DFT results

[r²SCAN] stannite-type copper zinc tin selenide (remark: without LO-TO splitting): highest phonon wavenumber at q = 0 (without LO–TO splitting) = 228 cm^-1; vs measured: Cu2ZnSnSe4 (I-4): highest zone-centre phonon 236 cm⁻¹ (powder, Raman)
[HISS] SnPt₂TiCa [I4̄m2, tetragonal] (remark: without LO-TO splitting): highest phonon wavenumber at q = 0 (without LO–TO splitting) = 245 cm^-1
[r²SCAN] Al₅Ga₂As₅Sb₂ [R3m, rhombohedral] (remark: without LO-TO splitting): highest phonon wavenumber at q = 0 (without LO–TO splitting) = 380 cm^-1
[PET-OMAD-S (machine-learned potential)] ordered Ga₀.₈Al₀.₂As₀.₂Sb₀.₈ [R3m, rhombohedral] (remark: without LO-TO splitting): highest phonon wavenumber at q = 0 (without LO–TO splitting) = 323 cm^-1